MgZnNF in P-6m2 by SevenNet-0 (machine-learned potential) => shear modulus (Hill average) 39.77 GPa, Young's modulus (Hill average) 106.8 GPa, elastic constant C11 180.7 GPa, elastic constant C12 122.4 GPa, elastic constant C13 71.64 GPa, elastic constant C33 150.5 GPa
RuNi2Ge in Fm-3m by RPBE => density of states within about 0.2 eV of the Fermi level 1.423 states/eV per atom, mean Fermi velocity 1.623 10⁵ m/s
Al2NP in Ima2 by GGA-PBEsol => formation energy -0.73 eV/atom
SnHgSe2 in P-6m2 by rev-vdW-DF2 => volume 33.4 Å³/atom
ScRuFe2O6 in R3 by PET-OMat-S (machine-learned potential) => volume 11.0 Å³/atom
wurtzite Si0.5Ge0.5 by r²SCAN+rVV10 => computed band gap 0.61 eV [observed: Si0.5Ge0.5 (alloy, amorphous): optical gap 1.43 eV (film, hydrogenated a-Si,Ge:H, about 50 at.% Ge, magnetron sputtered, Tauc plot)]
W6PtAl in Pm-3 by GGA-PBEsol => volume 15.4 Å³/atom
MgCuO2 in P-6m2 by GGA-PBE => formation energy -1.60 eV/atom
Cu6STeCl2 in C2 by PET-OMat-S (machine-learned potential) => shear modulus (Hill average) 14.77 GPa, Young's modulus (Hill average) 41.11 GPa, Poisson's ratio (Hill average) 0.392, longitudinal speed of sound in a polycrystal 3.882 km/s, transverse speed of sound in a polycrystal 1.637 km/s, elastic Debye temperature 208.6 K
CdZnCl4, sheet, +1% biaxial strain in its plane by PW91 => ionization potential 8.03 eV
TiSi2O6 in C222, -0.75% biaxial strain in the (100) plane by GGA-PBEsol => hole mass (harmonic mean over directions) 2.103 m_e, energy relative to the unstrained cell 0.993 meV/atom, mean in-plane stress, positive in tension -1.151 GPa
CsKF2 in R-3m by GGA-PBE => density 3.628 g/cm³, mean distance to the nearest neighbour 2.836 Å, lattice constant a 4.067 Å, lattice constant c 20.13 Å, mean distance from the K site to its 6 nearest neighbours 2.782 Å
PtBrCl in Cc, +1.5% biaxial strain in the (010) plane, other dimensions held by rev-vdW-DF2 => mean distance to the nearest neighbour 2.379 Å, shortest distance from Br to its first shell of neighbours 2.440 Å, longest distance from Br to its first shell of neighbours 2.441 Å
wurtzite AlSb by GGA-PBEsol => density 4.211 g/cm³, mean distance to the nearest neighbour 2.668 Å, lattice constant a 4.349 Å, lattice constant c 7.162 Å, mean distance from the Sb site to its 4 nearest neighbours 2.671 Å [observed: AlSb (F-43m): density 4.2176 g/cm³ (289 K, specific gravity 16/4 C)]
rhombohedral Sb in R-3m, at 6 GPa by PET-OMAD-S (machine-learned potential) => volume 26.6 Å³/atom [observed: Sb (R-3m) at ambient pressure: volume 30.20 Å³/atom (diffraction)]
Fe3CoPt3Ni5 in Pmm2, -1.5% biaxial strain in the (001) plane by GGA-PBE => lattice constant a 3.632 Å, lattice constant b 3.640 Å, lattice constant c 11.17 Å, density 12.43 g/cm³, mean distance to the nearest neighbour 2.546 Å, shortest distance from Fe to its first shell of neighbours 2.491 Å